DFT results

At the DFT (PBEsol) level, hexagonal AuAgNa₂Te₂ (space group P6̄m2, No. 187) shows a computed E_gap of 0.00 eV.
According to MACE-MPA-0 (machine-learned potential), orthorhombic GaAuZn₂Se₄ (space group Amm2, No. 38) has a V/N of 25.2 A^3/atom.
According to r2SCAN+D3(BJ), orthorhombic ReWMoNbSe₈ (space group Pmm2, No. 25) (under biaxial strain of +1.5% in the (010) plane) has a first-shell Se bond distance (max.) of 2.586 angstrom and an out-of-plane strain ε⊥ for the (010) orientation of -0.352 %.
At the PET-MAD-S 1.6 (machine-learned potential) level, cubic PtN₂ (space group Pa3̄, No. 205) shows a V/N of 9.4 A^3/atom.
At the DFT (PBEsol) level, trigonal AlAgBaF₆ (space group P312, No. 149) (6 GPa) shows a median optical excitation energy of 13.33 eV.
At the DFT (r2SCAN) level, rhombohedral Cd₄RbP₂As (space group R3̄m, No. 166) shows a formation energy per atom of -0.31 eV per atom.
At the DFT (PBEsol) level, NaRuO3 (space group P21/c) (remark: without LO-TO splitting) shows a top zone-centre optical mode of 915 cm^-1.
According to MACE-MPA-0 (machine-learned potential), rhombohedral Ni₄Mo (space group R3̄m, No. 166) has a V/N of 12.0 A^3/atom. In the lab, Ni4Mo (I4/m) shows a volume of 11.66 Å³/atom (diffraction).
At the PET-OMat-S (machine-learned potential) level, tetragonal AlCo₃W₂ (space group P4/mmm, No. 123) shows a lowest ω_opt(Γ) (< 0 if imaginary) of 91.50 cm^-1.
At the DFT (LDA) level, Al3Mo2Cu (space group P4/mmm) shows an electronic density of states near the Fermi level (within about 0.2 eV) of 0.544 states/eV per atom.
At the r2SCAN+rVV10 level, tetragonal CSe₂ (space group P4₂/mnm, No. 136) (starting from the P41212 structure) shows a formation energy per atom of 0.69 eV per atom.
At the PET-MAD-S 1.6 (machine-learned potential) level, InAl3BSb5 (space group R3m) (remark: without LO-TO splitting) shows a top zone-centre optical mode of 527 cm^-1.
At the optB88-vdW level, Cs4CrTe4 (space group I-42m) shows a net magnetization of 0.22 μ_B/atom.
According to DFT (PBEsol), orthorhombic GaTi₂ (space group Cmcm, No. 63) (under +1.5% shear between [001] and [100]) has an elastic strain energy of 0.918 meV atom⁻¹ and a σ_shear of 1.256 GPa.
At the hybrid DFT (HSE06) level, hexagonal FeZrSb (space group P6₃mc, No. 186) (remark: doubtful: it includes the strain energy of another functional's geometry) shows a formation energy per atom of -0.39 eV per atom.
According to PET-OMAD-S (machine-learned potential), tetragonal Cr₃C₂ (space group P4/mbm, No. 127) (under biaxial strain of +1.5% in the (110) plane) has an elastic strain energy of 5.997 meV atom⁻¹ and an average in-plane stress (σxx + σyy)/2 (tensile > 0) of 7.737 GPa.
According to hybrid DFT (HSE06), rhombohedral Ga₂Au₂Pt₃ (space group R3̄m, No. 166) has an electronic density of states near the Fermi level (within about 0.2 eV) of 0.359 states/eV per atom, a G_VRH of 29.83 GPa, an E_Hill of 84.17 GPa, a ν_VRH of 0.411, a polycrystalline P-wave velocity of 3.500 km/s and a shear sound speed (polycrystalline) of 1.363 km/s.
According to hybrid DFT (HSE06), Ba3As2O8 (space group R-3m) has a V/N of 15.9 A^3/atom. Measurements on it find a volume of 15.63 Å³/atom (diffraction).
According to DFT (r2SCAN), orthorhombic Pb₂MoTi₃ (space group Cmmm, No. 65) has a θD from the mean sound velocity of 284.3 K.
At the SevenNet-0+D3(BJ) (machine-learned potential) level, trigonal Zn₃STe₂ (space group P3m1, No. 156) (-0.5% axial strain in the [11̄00] direction) shows a V/N of 25.2 A^3/atom.
At the WC level, LaAu2Li2 (space group I4/mmm) (-0.8% biaxial strain in the (001) plane) shows an electronic density of states near the Fermi level (within about 0.2 eV) of 0.486 states/eV per atom.
According to AK13, monoclinic C₇H₃F₂P (space group P2₁/m, No. 11) (remark: doubtful) has a directional harmonic mean hole mass ⟨1/mh*⟩⁻¹ of 5.157 m_0.
At the rev-vdW-DF2 level, SeOI2 (space group P21/m) (on the lattice of SOI2) shows an incompressibility of 16 GPa.
At the DFT (r2SCAN) level, cubic Al₃Fe₅ (space group Im3̄m, No. 229) (under biaxial strain of +2% in the (001) plane) (remark: doubtful) shows a V/N of 12.2 A^3/atom.